DFT results

trigonal TiRuPt2Si5 in #156, ε_[0001] = -1.5%, uniaxial by MACE-MPA-0 (machine-learned potential) -> cell volume per atom 16.2 Å³ per atom
orthorhombic Nb6AgPd3 in #38 by GGA-PBEsol -> cell volume per atom 16.6 Å³ per atom
RbCuInF6 in P-31c by SevenNet-0 (machine-learned potential) -> cell volume per atom 18.2 Å³ per atom
rhombohedral P4Te3 in #166 by GGA-PBEsol (remark: doubtful: it relaxed to a cell whose proportions differ from the given one's by over 8%) -> cell volume per atom 21.5 Å³ per atom
cubic K4Ta3NbO12 in #229, under biaxial strain of -1% in the (111) plane by r2SCAN meta-GGA -> cell volume per atom 12.6 Å³ per atom
monoclinic La2Mo2C3 in #12, under biaxial strain of +1.5% in the (100) plane by optB88-vdW -> cell volume per atom 17.0 Å³ per atom
monoclinic In2SnGeS4 in #10 by PET-OMat-S (machine-learned potential) -> cell volume per atom 22.8 Å³ per atom
MnCo4Pt in P2/m, +1.5% uniaxial strain along [100] by MACE-MPA-0 (machine-learned potential) -> cell volume per atom 12.5 Å³ per atom
orthorhombic ZrPt2 in #71 by r2SCAN meta-GGA -> cell volume per atom 17.5 Å³ per atom
alpha′-Ag3In in Pm-3m, +3.6% uniaxial strain along [111] by r2SCAN meta-GGA -> cell volume per atom 18.7 Å³ per atom [experiment: unstrained Ag3In (Pm-3m): volume = 17.79 Å³/atom (diffraction)]
tetragonal Fe5B2Si in #140, ε_[100] = +0.8%, uniaxial by r2SCAN meta-GGA -> cell volume per atom 9.9 Å³ per atom
Li4YSc3Te8 in C2/m by HSE06 hybrid DFT -> cell volume per atom 26.2 Å³ per atom
Hf2VSi2 in P4/mbm by PET-OMat-S (machine-learned potential) -> cell volume per atom 16.6 Å³ per atom
monoclinic Nb4CoPt3Al4 in #6, ε_[010] = -2.4%, uniaxial by r2SCAN meta-GGA -> cell volume per atom 15.4 Å³ per atom
cubic ordered ScTe0.75Se0.25 in #225 by r2SCAN meta-GGA -> cell volume per atom 24.5 Å³ per atom
cubic K2MoO4 in #227 by HSE06 hybrid DFT -> cell volume per atom 17.8 Å³ per atom [experiment: K2MoO4 (C2/m): volume = 18.21 Å³/atom (diffraction)]